formula	symmetry	system	theory	ionization potential (IP) [eV]	measured
(0001)-oriented Mg5Bi2Te2 surface	P-3m1	-	r2SCAN+rVV10	4.99	-
(201)-oriented MgAs2O4 surface	P42/mbc	-	r2SCAN+U	6.02	-
(31-1)-oriented HfZr2O6 surface	P21/c	-	r²SCAN	6.81	-
(101)-oriented CuAl3PN5 surface	C2221	-	r²SCAN	4.48	-
zinc-blende AlAs	F-43m	(110) surface	r2SCAN+rVV10	5.64	AlAs (F-43m): ionisation energy 6 eV
(010)-oriented BiOsSe surface	P21/c	-	r²SCAN	4.64	-
KBaScWO6	P4/nmm	(001) surface	r²SCAN	4.38	-
(010)-oriented GaAl2Sb3 surface	Pmn21	-	r2SCAN+rVV10	5.04	-
ThP2O7	P21	(101) surface	r²SCAN	7.62	-
(010)-oriented GaOCl surface	Pca21	-	r2SCAN+rVV10	8.36	-
In4Ga2O9	Cmcm	(010) surface	r²SCAN	6.18	-
black dioptase (CuSiO3)	R-3	(10-11) surface	r2SCAN+U+rVV10	6.97	-
K2PbSnIBrCl4	P-1	(-112) surface	r2SCAN+rVV10	5.94	-
(111)-oriented fluorite HfO2 surface	-	-	r²SCAN	7.15	-
(100)-oriented rock-salt SnSe surface	Fm-3m	-	r2SCAN+rVV10	4.02	SnSe (orthorhombic (GeS-type, Pnma)): ionisation energy 4.92 eV ((100) face, XPS secondary cut-off)
(01-12)-oriented CdCN2 surface	R-3m	-	r2SCAN+rVV10	5.00	-
(310)-oriented GaAl2N3 surface	Cmc21	-	r2SCAN+rVV10	5.85	-
(021)-oriented SrPdSn2O6 surface	Cmmm	-	r2SCAN+rVV10	4.37	-
(10-12)-oriented RbScTe2 surface	P63/mmc	-	r2SCAN+rVV10	4.63	-
(100)-oriented GeSiB5 surface	C2	-	r²SCAN	4.74	-
(110)-oriented La3Y2Al3O12 surface	Ia-3d	-	r²SCAN	4.15	-
(001)-oriented Sr2ZnO3 surface	Immm	-	r²SCAN	2.91	-
(10-11)-oriented B2O3-I surface	-	-	r²SCAN	8.48	-
CuBe2P2N5	C2221	(150) surface	r²SCAN	4.99	-
Sr2Mg2CuAs3	P63/mmc	(0001) surface	r2SCAN+rVV10	3.06	-
Li3VO4	Pmn21	(010) surface	GGA-PBEsol	6.30	-
(10-10)-oriented Ca3TeSeS surface	P63mc	-	r2SCAN+rVV10	4.37	-
chalcopyrite CuInSe2	I-42d	(110) surface	r2SCAN+rVV10	5.13	CuInSe2 (I-42d): ionisation energy 5.65 eV (single crystal, (011) face, photoelectron spectroscopy)
Li4BaSrCaSi2N6	C2	(001) surface	r²SCAN	1.84	-
(111)-oriented Sn3GeO8 surface	P21/c	-	r²SCAN	7.86	-
α-Cu3V2O8	P-1	(001) surface	r2SCAN+U	7.24	-
(010)-oriented La2AlRuO6 surface	P21/c	-	r²SCAN	4.47	-